Ga1 In1 N2 (#115), neutral In antisite on the Ga site, pure-element reservoirs, 32-atom supercell; DFT (PBE); E_form 1.1 eV
anti-rutile Ti2N, neutral vacant Ti site, supercell size: 24 atoms, chemical potential limit: Ti-rich; revPBE (remark: doubtful: it includes the strain energy of another functional's geometry); E_form 3.5 eV
cubic ZrN, Ti dopant on a Zr site, 1-in-16 replacement; DFT (PBE) (remark: doubtful: the k-mesh, or the interpolation on it, may be too coarse); average DOS within approximately ±0.4 eV of the Fermi level 0.316 states/eV per atom
Sn3Si4 (R3m); MACE-MPA-0 (machine-learned potential); bulk modulus K 69 GPa
As2 Ga1 In2 Sb1 (#44), (010) surface, d_slab = 19.3 Å; DFT (PBEsol); EA 4.2 eV
CuPt-ordered Ga2PAs (#160); DFT (PBEsol); calculated E_g^dir 1.188 eV; vs experimental value: GaP0.5As0.5 (alloy, F-43m): smallest direct gap = 2.04 eV (polycrystal, 1e+17 carriers per cm³, 300 K, electroreflectance)
Al2 N4 Nb1 O2 Ta1 (#1), C dopant on a N site (site 2 of 4), 25% C substitution; revTPSS; total spin magnetic moment of the cell 1 Bohr magnetons; maximum local spin moment 0.330 Bohr magnetons
Ge2 S1 Te1 (#8), (010) surface, d_slab = 6.0 Å; DFT (PBEsol); EA 4.2 eV
S8 Sn3 W1 (#166); DFT (PBE); average DOS within approximately ±0.4 eV of the Fermi level 0.398 states/eV per atom
RuAsN (Pmn21), (100) surface, 7.1 Å film; r2SCAN meta-GGA; average DOS within approximately ±0.2 eV of the Fermi level 0.481 states/eV per atom
Al2 As2 Ga1 Sb1 (#119), (100) surface, d_slab = 8.4 Å; HSE06@PBE; calculated E_g^dir 1.691 eV
Fe1 Ni1 (#69); DFT (PBE); average DOS within approximately ±0.4 eV of the Fermi level 0.977 states/eV per atom; spin polarization around the Fermi energy -33.92 %; maximum local spin moment 2.616 Bohr magnetons; vs experimental value: Fe1 Ni1 (alloy, Fm-3m): ordered moment = 2.6 μB (for Fe, neutron diffuse scattering)
CdHgTe2 (R3m), Li substituting for Hg, 1 in 7; r2SCAN meta-GGA; unit-cell edge length a 4.617 Å; lattice constant c 22.68 Å; mean dopant-site bond length (CN = 4) 2.741 Å; ΔV_atom/V_atom -1.457 %
GaAlO3 (R3m); PBE+D3(BJ); volume per atom 10 Å³/atom
HfTiN (Cmmm), (100) surface, 10.4 Å film; r2SCAN meta-GGA; work function Φ 3.6 eV
monoclinic CsHSO4; DFT (PBE) (remark: doubtful: it includes the strain energy of another functional's geometry); enthalpy of formation -1.6 eV per atom; vs experimental value: formation enthalpy = -1158.1 kJ/mol (298 K)
Cu1 O2 Sn1 (#99); PBE+D3(BJ); volume per atom 16 Å³/atom
ZrO2, (010) film, about 10 Å thick; AM05; VBM depth below vacuum 7.0 eV
C1 N1 Ti2 (#25), O dopant on a C site, 25% O substitution; DFT (PBE) (remark: doubtful); average DOS within approximately ±0.4 eV of the Fermi level 0.670 states/eV per atom
Co3 Pd2, (001) film, roughly 8 Å in thickness, a {210} face of the cubic parent, outermost palladium substituted with silver; LDA (VWN); net magnetic moment μ 1.1 Bohr magnetons per atom
Al2 O3, (0001) film, thickness ~13 Å, Ga replacing the outermost Al atoms; DFT (PBEsol); calculated E_g^dir 4.003 eV
alpha-CdIn2Se4, S dopant on a Se site, 1-in-16 replacement; DFT-LDA; calculated max. energy gap near E_F 0.806 eV; calculated electronic gap between occupied and empty levels 0.806 eV; vs experimental value: undoped CdIn2Se4 (α, P-42m): band gap = 1.55 eV (indirect, photoconductivity)
α-AgGaO2 (#166), (11-20) surface, d_slab = 4.5 Å; r2SCAN meta-GGA; VBM depth below vacuum 5.4 eV
Cl3 Cs1 Ni1 (#194), neutral vacant Cl site, pure-element reservoirs, 30-atom supercell; PET-OMat-S (machine-learned potential); E_form 2.0 eV
Bi1 Sb1 Se3 (#160), sheet, 1-layer slab; PBEsol+D3; energy of cleavage 0.6 J/m^2
In1 Sb1 (#59), (010) surface, d_slab = 14.6 Å; DFT (PBEsol); average DOS within approximately ±0.2 eV of the Fermi level 0.459 states/eV per atom
GePbCSn (R3m); PET-OMAD-S (machine-learned potential); volume per atom 23 Å³/atom
Co2 Ni2 Pt1 (#160), (11-20) surface, d_slab = 5.1 Å; DFT (PBE) (remark: doubtful: it includes the strain energy of another functional's geometry); surface energy γ 2.4 J/m^2
Ge1 Hf2 O8 Si1 (#5), Nb dopant on a Hf site (site 2 of 2), 1-in-4 replacement; r2SCAN meta-GGA; total spin magnetic moment of the cell 1 Bohr magnetons; maximum local spin moment 0.803 Bohr magnetons
Mg1 O1 (#223), (001) surface, d_slab = 9.4 Å; DFT (PBE); surface energy γ 2.2 J/m^2; vs experimental value: Mg1 O1 (Fm-3m): surface energy = 1.2 J/m² ((001) face, extrapolated to 0 K)
Sb2 Te3 (#166), neutral H in an interstitial position, supercell size: 35 atoms, chemical potential limit: Sb-rich; DFT-LDA; E_form 0.8 eV
fcc Pt, neutral lattice vacancy, supercell size: 27 atoms; r2SCAN meta-GGA; average outward breathing displacement of the defect's nearest neighbours -0.064 Å; largest displacement of a host atom 0.064 Å